r2SCAN gives double perovskite Ba₂CdReO₆ an E_form of -2.34 eV atom⁻¹.
PBE predicts that Gd₂C (space group P6₃/mmc) has a magnetic moment per atom of 4.92 μB per atom. When Gd2C (anti-CdCl2-type layered rhombohedral, R-3m) is measured, the saturation moment per atom is 5.2 μB (single crystal, 2 K, vibrating sample magnetometry).
r2SCAN+rVV10 with independent particles and G0W0's gap, at 589 nm gives Y(BH₄)Br₂ (space group I222) (gap: G0W0, wavelength: 589, thickness: 500) a refractive index at 589 nm (for photon energies below the direct gap) of 1.79 and a birefringence at 589 nm (if below the direct band gap) of 0.080.
PBEsol predicts that Hf9Ta3Re2 (space group P63/mmc) has a magnetic moment per atom of 0.00 μB per atom.
r2SCAN predicts that RbGeI₃ (space group Pm3̄m) has a calculated density of 4.34 g cm⁻³, a ΔE vs. competing phases of 37 meV atom⁻¹ and a cohesive energy (E_coh) of 2.54 eV atom⁻¹.
HSE06 predicts that BiBO₃ (space group R3̄c) has a theoretical lowest direct bandgap of 4.35 eV.
PBE gives ThRhAs (space group Pnma) an E_form of -1.18 eV atom⁻¹.
PBE gives KBCl4 (space group Cmc21) a magnetic moment per atom of 0.00 μB per atom.